First-principles data

Crystal, Symmetry, Method, Volume at 300 K from a machine-learned potential including vibrational effects [Å³/atom], experimental value
NiS, Pm-3m, "a learned potential, at 300 K with vibrations, on a structure that the potential relaxed and DFT didn't", 14.50, NiS (R3m): volume = 14.02 Å³/atom (diffraction)